When Ba3O9SnTi2 (Cm, no. 8) (cell parameters taken from Pb3Ti2SnO9) is calculated with mBJ (remark: doubtful), the hole effective mass (harmonic mean over directions) is 1.691 m_0. In experiments on Cu2HgS4Sn (I-42m), the melting point is 849 °C (tetragonal, congruent). When Cu2HgS4Sn (I-42m, no. 121) is calculated with PBEsol, the T_m is 850.2 K. As measured, unstrained Nb2O5 (amorphous) has a band gap of 3.4 eV. We ran r²SCAN+rVV10 on Nb2O5 (Pmmn, no. 59) ((010) biaxial strain, ε = +1.5%) and found that its theoretical bandgap energy is 2.77 eV. When RbAlO2 (Fd-3m) (+1.6% biaxial strain in the (001) plane) is calculated with HSE06@PBE, the theoretical bandgap energy is 5.02 eV. When a free-standing 2D crystal of SSeW is calculated with PBE (remark: doubtful), the electron affinity χ is 3.21 eV. Experimentally, unstrained LiNbO3 (R3c) has a smallest direct gap of 4.12 eV (optical absorption). When LiNbO3 (C2/m, no. 12) ((001) biaxial strain, ε = +0.5%) is calculated with HSE06@PBE, the theoretical minimum vertical band gap is 5.721 eV. Experiment gives MgTe (phase not stated) a band gap of 3.6 eV. When MgTe (Fm-3m, no. 225) is calculated with PBE, the theoretical bandgap energy is 0.37 eV. We ran PW91 on Rh3Se8 (R-3, no. 148) (remark: doubtful: it includes the strain energy of another functional's geometry) and found that its formation energy is -0.37 eV atom⁻¹. When ClNPt2 (P-4m2, no. 115) ((001) biaxial strain, ε = +1.6%) is calculated with PET-OMat-S (machine-learned potential), the lowest optical-branch frequency at the BZ center (negative for an imaginary mode) is 99.64 1/cm. When CoLi7Mn4O12 (C2, no. 5) is calculated with LDA (remark: not the ground state; doubtful: it includes the strain energy of another functional's geometry), the formation energy is -2.03 eV atom⁻¹. When W7Mo (C2/m) (+1.6% uniaxial strain along [010]) is calculated with PBE, the theoretical bandgap energy is 0.00 eV. When GeSe4Sn (Cmmm, no. 65) is calculated with PBEsol, the V/N is 25.7 Å³ per atom. We ran rev-vdW-DF2 on h-BN (P63/mmc, no. 194) ([1-100] axis strained uniaxially by +1.2%) and found that its elastic strain energy is 3.224 meV per atom and its uniaxial stress (+ tensile, − compressive) is 9.839 GPa. In the lab, unstrained CaZrO3 (perovskite type, Pnma) shows a density of 4.621 g/cm³ (X-ray cell volume). When CaZrO3 (Cm) (-1.6% biaxial strain in the (010) plane) is calculated with r2SCAN, the unit-cell edge length a is 13.86 Å, the b-axis length is 3.405 Å, the unit-cell parameter c is 8.320 Å, the mass density is 4.629 g cm⁻³, the mean distance to the closest neighbouring atom is 2.088 Å and the shortest Zr–neighbor distance in the first coordination shell is 1.941 Å. When C2Ge5Si3 (R3m, no. 160) ((0001) biaxial strain, ε = +3%) is calculated with PBEsol, the unit-cell edge length a is 3.732 Å, the unit-cell parameter c is 44.99 Å, the mass density is 4.327 g cm⁻³, the mean distance to the closest neighbouring atom is 2.180 Å, the shortest Si–neighbor distance in the first coordination shell is 2.210 Å and the maximum first-shell Si–neighbour separation r_max is 2.398 Å. We ran PBE on O6Sr2TiZr (P4/mmm, no. 123) (external pressure of 5 GPa) and found that its average electron effective mass is 0.61 m_0.